(100) Hf4N3 surface (space group I4/mmm), d_slab = 6.8 Å / GGA-PBE / γ_surf 1.55 J m⁻²
(11-20) wurtzite MgTe surface, d_slab = 4.6 Å / GGA-PBE / γ_surf 0.26 J m⁻²
Sn2GeSeTe2 (space group P3m1) / r²SCAN / CBM effective mass 0.27 mₑ
Sc2InAl2N5 (space group C2/m) / GGA-PBEsol / E_form -1.24 eV/atom
ZrTiN2 (space group R-3m), neutral Va(Ti), supercell size: 28 atoms, reference: pure elements / GGA-PBEsol / E_f 3.51 eV
CuVSSe (space group Pmm2) / GGA-PBEsol / E_form -0.44 eV/atom
Ge3Si3N8 (space group Pm), O(N) (site 3 of 8), 1 of 16 replaced / GGA-PBEsol / lattice constant a 7.830 Å / unit-cell parameter b 3.016 Å / lattice parameter c 7.875 Å / average nearest-neighbor distance at the 3-coordinate dopant site 1.836 Å / ΔV_atom/V_atom 1.480 %
WTiO4 (space group P-421m), neutral Ti-on-W antisite, 24-atom cell / optB88-vdW / electronic density of states near the Fermi level (within about 0.4 eV) 0.431 states/eV per atom
Ga4AlP5 (space group Imm2), neutral P vacancy (next to 2 Al and 2 Ga), 30-atom cell / RPBE (remark: doubtful: the moment doesn't fit the electron count, so bands are partly filled on this k-mesh) / total spin moment ms of the cell 0.555 μB / highest spin moment of any atom 0.044 μB
(100) Ga3Al2P3As2 surface (space group Imm2), d_slab = 7.8 Å / GGA-PBE / computed direct band gap 1.657 eV
AlGa2B3N6 (space group Cm) / WC (remark: doubtful: it includes the strain energy of another functional's geometry) / ΔH_mix relative to GaBN2 (R3m) and AlBN2 (R3m) -2.425 meV/atom
InGaS3 (space group C2/m) / GGA-PBEsol / E_form -0.63 eV/atom
Mg2InGa3O8 (space group R-3m) / GGA-PBEsol / lattice constant a 5.976 Å / lattice parameter c 15.00 Å
Al2O3 (space group R3m), Pb(Al) (6-fold site), 1 of 14 replaced / r2SCAN+rVV10 (remark: doubtful: it includes the strain energy of another functional's geometry) / substitution energy E_sub 6.68 eV
InGaSe2 (space group R3m), sheet, layer count 3 / HSE06@PBE (remark: doubtful) / valence band maximum below the vacuum level 5.94 eV
vacancy-ordered double perovskite Rb2PdCl6 / PET-OMAD-S (machine-learned potential) / average volume per atom 26.7 Å³ per atom; vs measured: volume 27.69 Å³/atom (diffraction)